| Formula | Symmetry | observed | Theory | V$_0$ (MLIP-relaxed structure) [Å3/atom] | Formation energy from a machine learning potential at its own optimized geometries [eV per atom] | ΔE$_{MLIP}$ vs. competing phases (all phases MLIP-relaxed) [meV atom⁻¹] |
|---|---|---|---|---|---|---|
| A15 Ta3Si | Pm-3n | Ta3Si (P42/n): formation enthalpy = -154 kJ/mol (298 K) | the learned potential PET-MAD, at its own relaxed structure and not DFT's | 16.58 | -0.329 | 141 |
| hafnium aluminum silicide Hf$_2$Al$_5$Si$_3$ | Cmcm | - | the learned potential PET-MAD, at its own relaxed structure and not DFT's | 18.06 | -0.206 | 140 |
| TaPtSn | F-43m | - | the learned potential PET-MAD, at its own relaxed structure and not DFT's | 20.28 | -0.394 | 115 |
| manganese zinc germanide Mn$_2$ZnGe | I4/mmm | - | the learned potential PET-OMATPES, at its own relaxed structure and not DFT's | 13.68 | -0.179 | 66 |
| cerium niobium antimonide CeNb$_2$Sb$_4$ | C2/m | - | the learned potential PET-OMATPES, at its own relaxed structure and not DFT's | 26.32 | -0.483 | 162 |
| Sc-Mn-Ni compound Sc$_{20}$Mn$_3$Ni$_4$ | P$\bar{6}$m2 | - | the learned potential PET-OMATPES, at its own relaxed structure and not DFT's | 20.91 | -0.172 | 9 |
| Ta2F | P21/m | - | the learned potential PET-MAD, at its own relaxed structure and not DFT's | 15.40 | -1.191 | 206 |
| ZnSbAs | P41212 | - | the learned potential PET-MAD, at its own relaxed structure and not DFT's | 27.21 | -0.144 | 11 |
| CoSn2Si2 | P1 | - | the learned potential PET-OMATPES, at its own relaxed structure and not DFT's | 22.08 | -0.180 | 67 |
| strontium platinum nitride SrPtN | P6$_3$/mmc | - | the learned potential PET-MAD, at its own relaxed structure and not DFT's | 23.02 | -0.686 | 103 |
| Zn$_3$N$_2$ (zinc nitride) | R3m | Zn3N2 (cubic D5_3 type, Ia-3): formation enthalpy = -22.2 kJ/mol (298 K) | the learned potential PET-MAD, at its own relaxed structure and not DFT's | 11.57 | -0.032 | 25 |
| NaFeCO4 | Pbcn | - | the learned potential PET-OMATPES, at its own relaxed structure and not DFT's | 11.45 | -1.523 | 145 |
| PtP$_2$ (platinum diphosphide) | Pnnm | PtP2 (Pa-3): volume = 15.40 Å³/atom (diffraction) | the learned potential PET-MAD, at its own relaxed structure and not DFT's | 16.07 | -0.754 | 38 |
| palladium selenide Pd$_7$Se$_6$ | P$\bar{3}$m1 | - | the learned potential PET-MAD, at its own relaxed structure and not DFT's | 20.16 | -0.311 | 71 |
| magnesium platinum phosphide MgPtP | R$\bar{3}$m | - | the learned potential PET-MAD, at its own relaxed structure and not DFT's | 18.61 | -0.570 | 284 |
| cobalt scandium vanadium nitride CoSc$_2$VN$_4$ | P$\bar{1}$ | - | the learned potential PET-OMATPES, at its own relaxed structure and not DFT's | 10.35 | -1.275 | 137 |
| Co4B4Te | C2/c | - | the learned potential PET-OMATPES, at its own relaxed structure and not DFT's | 11.20 | -0.160 | 114 |
| Sn2PO4F | P21/c | - | the learned potential PET-MAD, at its own relaxed structure and not DFT's | 19.32 | -2.019 | 53 |
| Mo$_2$O$_5$ (molybdenum pentoxide) | Cmmm | - | the learned potential PET-MAD, at its own relaxed structure and not DFT's | 13.07 | -2.052 | 50 |
| Ga$_2$Se (gallium(I) selenide) | P$\bar{1}$ | - | the learned potential PET-MAD, at its own relaxed structure and not DFT's | 23.68 | -0.420 | 44 |
| SbSe$_2$ | C2/m | - | the learned potential PET-MAD, at its own relaxed structure and not DFT's | 29.90 | -0.234 | 2 |
| Te$_4$S$_3$O$_{13}$ | Pm | - | the learned potential PET-MAD, at its own relaxed structure and not DFT's | 15.65 | -1.078 | 33 |
| La$_2$O$_3$ (lanthanum oxide) | I$\bar{4}$2d | La2O3 (Ia-3): volume = 18.62 Å³/atom (diffraction); La2O3 (hexagonal, P-3m1): formation enthalpy = -428.7 kcal/mol (298.15 K) | the learned potential PET-MAD, at its own relaxed structure and not DFT's | 18.38 | -3.614 | 75 |
| yttrium magnesium titanium nitride YMgTiN$_3$ | Pna2$_1$ | - | the learned potential PET-MAD, at its own relaxed structure and not DFT's | 13.79 | -1.603 | 109 |